First-principles data

At the MACE-MPA-0 (machine-learned potential) level, Zr₂NaAsTe₂ (space group R3̄m) shows a volume of 25.5 Å³/atom.

At the r²SCAN level, CdSb-type zinc monoarsenide (under 8 GPa pressure) shows a volume of 17.8 Å³/atom. Experimentally, ZnAs (Pbca) at ambient pressure has a volume of 19.46 Å³/atom (100 K, diffraction).

According to PBEsol, VNbO₅ (space group Ama2) (+2.4% isotropic strain within the (001) plane) has a volume of 20.3 Å³/atom.

According to PET-OMat-S (machine-learned potential), AlSi (space group P2₁/m) has a volume of 16.7 Å³/atom.

At the optB88-vdW level, GaAl3As3Sb (space group P3m1) shows a volume of 25.3 Å³/atom.

At the r²SCAN level, Pd₂CaGeSi (space group I4mm) shows a volume of 18.0 Å³/atom.

According to Stillinger-Weber (force field), zinc telluride (space group P3m1) has a volume of 28.4 Å³/atom. As measured, ZnTe (F-43m) has a volume of 28.22 Å³/atom (diffraction).

According to PBEsol, AgCuGeS₂Te (space group P1) has a volume of 22.2 Å³/atom.

At the HSE06 level, Ge₂Sn₄SiC (space group Amm2) shows a volume of 24.9 Å³/atom.

According to HISS, NiAl (space group R3̄m) has a volume of 12.1 Å³/atom. Experiment gives NiAl (Pm-3m) a volume of 11.96 Å³/atom (diffraction).

At the mBEEF level, NiPd₂Si₆ (space group P3̄m1) shows a volume of 14.8 Å³/atom.

At the HSE06 level, In₂Cu₂Sr (space group I4/mmm) shows a volume of 22.7 Å³/atom.